GGA-PBE run on HfGeSi2O8 (I-4m2) finished: length of lattice vector a = 6.445 Å, unit-cell parameter c = 6.032 Å, theoretical density = 5.769 g/cc, ⟨d_NN⟩ = 1.710 Å
GGA-PBEsol run on HfO6Sr2Ti (P4/mmm), under 6 GPa finished: length of lattice vector a = 5.585 Å, unit-cell parameter c = 3.981 Å, theoretical density = 6.654 g/cc, ⟨d_NN⟩ = 2.115 Å, shortest bond length from O to its first coordination sphere = 1.918 Å, longest O bond length in the first coordination shell = 2.032 Å
GGA-PBEsol run on LiNO3 (R-3c), uniaxial [11-20] strain of +1.5% finished: length of lattice vector a = 4.692 Å, unit-cell parameter c = 14.85 Å, theoretical density = 2.403 g/cc, ⟨d_NN⟩ = 1.433 Å, shortest bond length from O to its first coordination sphere = 1.261 Å, longest O bond length in the first coordination shell = 1.261 Å [experiment: unstrained LiNO3 (R-3c): a = 4.692, c = 15.215 Å (single crystal, single-crystal X-ray diffraction); unstrained LiNO3 (hexagonal, R-3c): density 2.38 g/cm³]
GGA-PBEsol run on IrSi8Ti7 (Pm), (001)-plane biaxial strain: +1% finished: length of lattice vector a = 4.990 Å, unit cell dimension b = 3.726 Å, unit-cell parameter c = 12.46 Å, theoretical density = 5.390 g/cc, ⟨d_NN⟩ = 2.484 Å, shortest bond length from Ti to its first coordination sphere = 2.506 Å